1. Rb3BrI2 (space group P4/mmm), constrained to the Cs3BrI2 lattice: HSE06@PBE theoretical min. direct gap 4.304 eV
2. AlSc2YN4 (space group P2/m), under uniaxial strain of -4.5% in the [010] direction: HSE06 hybrid DFT theoretical min. direct gap 1.134 eV
3. ZnCa2F6 (space group Immm): HSE06@PBE theoretical min. direct gap 7.729 eV
4. Ti2PbSiO8 (space group P3m1), under 4 GPa: PBEsol0 theoretical min. direct gap 4.424 eV
5. TiSiC2 (space group Cm): HSEsol theoretical min. direct gap 1.667 eV
6. Zn2Cd2S3Se (space group Pm): DFT (PBE) theoretical min. direct gap 0.870 eV
7. In2AlBZrO6 (space group R3m): r2SCAN meta-GGA theoretical min. direct gap 2.755 eV
8. TiCuRbN2 (space group P-4m2): GW (G0W0 from PBE) theoretical min. direct gap 1.453 eV
9. Hf3Si3N8 (space group Pm): PBE0@PBE theoretical min. direct gap 3.961 eV
10. stephanite (Ag5SbS4), (010) plane strained biaxially by +1%: DFT (PBEsol) theoretical min. direct gap 0.568 eV [measured: unstrained Ag5SbS4 (stephanite, Cmc21): band gap 1.62 eV (powder, diffuse reflectance spectroscopy)]
11. SiZrO4 (space group Cmmm), under 3 GPa: DFT (PBEsol) theoretical min. direct gap 1.459 eV
12. HgGaS2Cl (space group P2/m), on the lattice of CdGaS2Cl: PBE0@PBE theoretical min. direct gap 1.798 eV
13. Mg2Pb3S4Se (space group Imm2): DFT-LDA theoretical min. direct gap 0.946 eV
14. AlBiO3 (space group R3m), (0001) plane strained biaxially by -3%: vdW-DF theoretical min. direct gap 3.027 eV
15. HfZr4O10 (space group I4/m), -0.75% biaxial strain in the (001) plane: HSE06@PBE theoretical min. direct gap 5.745 eV
16. rutile-type silicon(IV) oxide: HSEsol theoretical min. direct gap 7.078 eV [measured: optical gap 8.75 eV (single crystal, 290 K, optical absorption threshold)]
17. Mo2S3Se (space group Pmn21): PBE+D3(BJ) theoretical min. direct gap 1.169 eV
18. AlB5N6 (space group Cm), (001) plane strained biaxially by +2.4%: DFT-LDA theoretical min. direct gap 5.442 eV
19. GaInO3 (space group C2/m): rSCAN theoretical min. direct gap 2.106 eV [measured: band gap 3.3 eV (β-Ga2O3 type, approximate)]
20. In2Tl2IClBr2 (space group P4mm): PW91 theoretical min. direct gap 1.543 eV
21. PbFCl-type calcium hydride bromide, (001) plane strained biaxially by +2%: DFT (PBEsol) theoretical min. direct gap 3.596 eV
22. Al2InBN4 (space group P3m1): HSE06@PBE theoretical min. direct gap 2.426 eV
23. monoclinic AlNbO4 (space group C2/m), +1.2% uniaxial strain along [100]: revPBE theoretical min. direct gap 3.655 eV
24. In3GaO6 (space group R-3): PW91 theoretical min. direct gap 1.214 eV
25. SiGe2N4 (space group P2_1/m), under 4 GPa: HSE06@PBE theoretical min. direct gap 4.708 eV
26. Pb3Sn9O16 (space group C222): DFT (PBEsol) theoretical min. direct gap 0.400 eV
27. Ga2SeS (space group P-6m2): HSE06@PBE theoretical min. direct gap 1.880 eV
28. Sn2SiGeO8 (space group Cmmm), at 2 GPa: HSE06@PBE theoretical min. direct gap 3.425 eV
29. tetragonal potassium hexabromostannate(IV) (space group P4/mnc), (001) biaxial strain, ε∥ = +2.4%, ε⊥ = 0: PBE+D3 theoretical min. direct gap 1.092 eV
30. SnSi3O8 (space group P3), under 1.5 GPa: HSE06@PBE theoretical min. direct gap 5.486 eV
31. BiSb5Te6 (space group P3m1): PBEsol0 (remark: doubtful: the step to a band edge, which was taken from another method's bands, may not hold here) theoretical min. direct gap 0.638 eV
32. Al3InN4 (space group P-43m): HSE06 hybrid DFT theoretical min. direct gap 3.611 eV